DFT results

Within r2SCANh, bcc K is found to have a cell volume per atom of 76.6 Å³ per atom. In experiments on it, the volume is 71.77 Å³/atom (66 K, diffraction). Sn₂ZnSr₂OS₆ (#113) was studied in PBE+D3, where its cell volume per atom equals 24.5 Å³ per atom. Within r2SCANh, orthorhombic CuGeO3 (Pmma) is found to have a cell volume per atom of 12.1 Å³ per atom. Measurements on it find a volume of 11.98 Å³/atom (diffraction). Within DFT (LDA), α-ZrSi (#62) is found to have a cell volume per atom of 16.9 Å³ per atom. As measured, ZrSi (Pnma) has a volume of 17.41 Å³/atom (diffraction). Within rVV10, InTbO₃ (#185) is found to have a cell volume per atom of 14.7 Å³ per atom. In experiments on InTbO3 (P63cm), the volume is 14.14 Å³/atom (273 K, diffraction). Within DFT (PBE), CaTa4O11 (P6322) is found to have a cell volume per atom of 13.2 Å³ per atom. When CaTa4O11 (P6322) is measured, the volume is 12.84 Å³/atom (diffraction). Within PBE+D3, Rh₂Gd (#227) is found to have a cell volume per atom of 17.4 Å³ per atom. AgHf (#129) was studied in DFT (PBEsol), where its cell volume per atom equals 18.8 Å³ per atom. ZrCl₃ (#193) was studied in r2SCAN0, where its cell volume per atom equals 28.7 Å³ per atom. In the lab, ZrCl3 (C2/m) shows a volume of 40.84 Å³/atom (diffraction). Within PBE+D3, siderite (FeCO₃) (remark: D3 may have made this false) is found to have a cell volume per atom of 9.7 Å³ per atom. When FeCO3 (R-3c) is measured, the volume is 9.76 Å³/atom (diffraction). Heusler SnTiPd₂ was studied in OFR2, where its cell volume per atom equals 16.3 Å³ per atom. Within revTPSS, CaFe2O4-type In₂SrO₄ is found to have a cell volume per atom of 13.4 Å³ per atom. Experiment gives it a volume of 13.10 Å³/atom (diffraction). inverse spinel CuFe2O4 (Imma) was studied in PBE0, where its cell volume per atom equals 10.5 Å³ per atom. NaCl-type SrSe (after r2SCAN+rVV10 structural relaxation) was studied in AFQMC (remark: in a supercell of 8 atoms, carried to the infinite crystal by the RPA), where its cell volume per atom equals 30.3 Å³ per atom. Experimentally, it has a volume of 30.23 Å³/atom (diffraction). Within r2SCAN+D4, Au₂Ti (#139) is found to have a cell volume per atom of 16.7 Å³ per atom. In the lab, it shows a volume of 16.74 Å³/atom (diffraction). Within r2SCAN+rVV10, palmierite-type V₂Ba₃O₈ is found to have a cell volume per atom of 15.6 Å³ per atom. In experiments on it, the volume is 15.79 Å³/atom (diffraction). KBO2 (R-3c) was studied in DFT (PBE), where its cell volume per atom equals 15.0 Å³ per atom. Measurements on it find a volume of 14.37 Å³/atom (diffraction). GdB₆ (#221) was studied in revPBE, where its cell volume per atom equals 10.1 Å³ per atom. Measurements on it find a volume of 9.93 Å³/atom (diffraction). In₂Na₂GeSe₆ (#9) was studied in rVV10, where its cell volume per atom equals 29.4 Å³ per atom. When it is measured, the volume is 28.33 Å³/atom (293 K, diffraction). Within DFT (r2SCAN), IrCr₃ (#223) is found to have a cell volume per atom of 13.1 Å³ per atom. In experiments on IrCr3 (Pm-3n), the volume is 12.71 Å³/atom (diffraction). Within DFT (PBE), millerite (NiS) is found to have a cell volume per atom of 13.9 Å³ per atom. In the lab, NiS (R3m) shows a volume of 14.02 Å³/atom (diffraction). Within SCAN, Sb₂O₅ (#15) is found to have a cell volume per atom of 11.5 Å³ per atom. Experiment gives Sb2O5 (C2/c) a volume of 11.37 Å³/atom (diffraction). Fe₂As (#129) was studied in r2SCAN+D4, where its cell volume per atom equals 13.8 Å³ per atom. In the lab, it shows a volume of 13.10 Å³/atom (diffraction). CsYTe3O8 (R-3) was studied in hybrid DFT (HSE06), where its cell volume per atom equals 17.4 Å³ per atom. Experiment gives CsYTe3O8 (R-3) a volume of 17.48 Å³/atom (298 K, diffraction).